We ran DFT (PBEsol) on trigonal Nb3CO2 (space group P-3m1) (on the lattice of Nb3CN2) and found that its average nearest-neighbor distance ⟨dNN⟩ is 2.155 angstrom and its ⟨dNN⟩ (O site, 6-fold coordination) is 2.213 angstrom.
We ran DFT (PBE) on orthorhombic Cs2Nb2I3Br3 (space group Amm2) and found that its electron effective mass m* is 1.61 m₀.
When monoclinic ordered Sc0.5Ga0.5N (space group C2/m) is calculated with DFT (PBE), the cell volume per atom is 10.7 A^3/atom.
When CdZrO3 (space group Pm-3m) is calculated with MACE-MPA-0 (machine-learned potential), the cell volume per atom is 14.3 A^3/atom.
When hexagonal CdZn2Te3 (space group P63mc) is calculated with Stillinger-Weber (force field), the second-order elastic constant C44 is 16.95 GPa.
In the lab, Ir (Fm-3m) shows a shear modulus of 200 GPa, a Young's modulus of 538 GPa (fcc, 298 K), a C11 of 580 GPa (single crystal, 300 K) and a C12 of 242 GPa (single crystal, 300 K). When Ir is calculated with r2SCAN+rVV10, the mean density of states in a window of roughly ±0.2 eV centred on EF is 0.874 states/eV per atom, the average Fermi velocity is 8.233 10⁵ m/s, the Voigt–Reuss–Hill shear modulus is 243.0 GPa, the E_VRH is 603.2 GPa, the second-order elastic constant C11 is 645.2 GPa and the second-order elastic constant C12 is 259.9 GPa.
We ran revTPSS on tetragonal LuPb2AsO6 (space group P4/mmm) (remark: doubtful: it includes the strain energy of another functional's geometry) and found that its formation energy from the elements is -1.64 eV atom⁻¹.
When tetragonal MnCu3 (space group P4/mmm) is calculated with r2SCAN meta-GGA (remark: not the ground state), the total magnetic moment per atom is 0.99 Bohr magnetons per atom.
We ran PET-OMat-S (machine-learned potential) on orthorhombic Hg2MgTe3 (space group Imm2) and found that its K0 is 32 GPa.
When unstrained CrSi2 (C40, P6222) is measured, the electron mass is 7 m_e (density-of-states, approximate). When C40 CrSi2 (+2.4% uniaxial strain along [0001]) is calculated with rSCAN, the electron effective mass m* is 0.89 m₀.
When Al0.5Ga1.5O3 (alloy, monoclinic beta, C2/m) is measured, the band gap is 5.15 eV (film, XPS energy loss onset). When monoclinic ordered Al0.5Ga1.5O3 (space group Cm) is calculated with HSE06@PBE, the computed electronic band gap is 4.15 eV.
When tetragonal KScSn2O6 (space group P4/mmm) is calculated with r2SCAN meta-GGA, the reciprocal of the direction-averaged inverse hole effective mass is 1.490 m₀.
When monoclinic ordered Hf0.5Zr0.5Cl4 (space group P2) (+3% biaxial strain in the (001) plane, other dimensions held) is calculated with HSE06@PBE, the computed minimum direct band gap is 5.317 eV.
We ran r2SCAN meta-GGA on Mo2TiVO8 (space group Pmmm) (remark: doubtful: the cell isn't fully relaxed) and found that its cell volume per atom is 10.8 A^3/atom.
When Sr2GaBiO6 (space group Fm-3m) is calculated with HSE06 hybrid DFT, the computed minimum direct band gap is 0.844 eV.
When Ta2TiC3 (space group P-3m1) is calculated with revPBE, the mean density of states in a window of roughly ±0.2 eV centred on EF is 0.324 states/eV per atom.